Computed values

According to r²SCAN+rVV10, CdSnSb2 (#122) has a crystal density of 5.71 g cm⁻³, a ΔE vs. competing phases of -6 meV atom⁻¹, a cohesion energy of 2.63 eV/atom and a total density of states (TDOS) at E_F of 0.00 per eV per atom.
At the r²SCAN+rVV10 level, In5SnSb3Te (C2221) shows a total magnetic moment per atom of 0.00 μB per atom.
According to r²SCAN, HfSb(110) surface (#198) has an E_vac − E_F of 4.55 eV.
According to r²SCAN+rVV10, a (100)-oriented surface of strontianite (strontium carbonate) has a surface energy of 0.72 J m⁻².
At the r²SCAN level, the (001) surface of Zr3C2 (Fddd) shows a surface energy of 2.37 J m⁻².
At the r²SCAN+rVV10 level, the (010) surface of Hg2ZnTe3 (Cc) shows an E_vac − E_CBM (semilocal DFT) of 4.93 eV and an ionization energy (IE) calculated with a semilocal XC functional of 5.14 eV.
At the r²SCAN level, monoclinic zinc tungstate shows a K_0 of 161 GPa. As measured, ZnWO4 (P2/c) has a bulk modulus of 153 GPa (ultrasonic velocities).
At the r²SCAN level, Cd4ZnTe5 (R3m) shows a r2SCAN-calculated ε_inf of 7.64.
At the r²SCAN level, ZnAl2GeN4 (I-42m) shows a ΔE_f of -0.97 eV/atom.
According to r²SCAN, Ho3P2Se (P-3m1) (remark: 4f moments left out) has a total magnetic moment per atom of 0.00 μB per atom.
According to PBEsol, TaMn(211) surface (#221) (no spin) has a surface energy of 3.52 J m⁻².
According to r²SCAN+rVV10, CoNi7Si8 (#2) has a shear elastic modulus of 95 GPa and a modulus of elasticity in tension of 243 GPa.
According to the study of adsorption in HSE06+D4 (starting from r²SCAN+rVV10's structures), AgIn2AsS2(010) surface (#9) has a HSE06-D4 E_ad of O of 1.86 eV, a HSE06-D4 E_ad of S of 0.20 eV and an E_ads(O) − E_ads(S) (HSE06+D4) of 1.655 eV.
At the HSE06 level, Sn2Sb2Te4S (#164) shows a calculated direct band gap of 0.51 eV and a calculated band gap including spin-orbit coupling of 0.28 eV.
According to r²SCAN, the (-111) surface of Sr3Ga3N5 (P-1) has a surface energy of 0.98 J m⁻².
According to a search for surface states (r²SCAN, from the crystal's gap and with no slab), CuHg2BSe4 (#82) (remark: with no slab calculated) has a calculated E_g(surface, semilocal) of 0.00 eV.